Simulation summary

Experimentally, unstrained NaTaO3 (Pnma) has an optical gap of 4.0 eV (at room temperature, from the onset of optical absorption). According to GW (G0W0@PBE), cubic NaTaO3 (Pm-3m, No. 221) (+3% [001] uniaxial strain, lateral dimensions fixed) has a calculated band gap of 3.3 eV.
At the DFT-PBE level, B20 CoSi (P213, No. 198) (+2% [001] uniaxial strain, lateral dimensions fixed) shows a lowest optical phonon at the zone centre (negative if imaginary) of 173.9 cm⁻¹.
At the DFT-PBE level, Co3NiB2 (Fmm2, No. 42) (ε_[010] = +0.75%, uniaxial) shows a volume of 9 Å³/atom.
At the DFT-PBEsol level, TaNbC2 (R-3m) (+0.75% uniaxial strain along [0001]) (remark: without LO-TO splitting) shows a top optical phonon of 668 cm-1.
According to PW91, AuCu2AsSe4 (P-42m) has a density of states within about 0.2 eV of the Fermi level of 0.634 states/eV per atom.
As measured, CsCl (CsCl type, Pm-3m) at ambient pressure has a band gap of 8.3 eV (mostly low-temperature values). According to DFT-PBEsol, α-CsCl (Pm-3m) (at 1.5 GPa) has a calculated smallest direct gap of 5.109 eV.
According to r²SCAN+SOC, SnSi5C6 (P3m1, No. 156) has an energy of formation of -0.1 eV/atom.
At the SevenNet-0 (machine-learned potential) level, SnTi2O6 (C2, No. 5) shows a volume of 20 Å³/atom.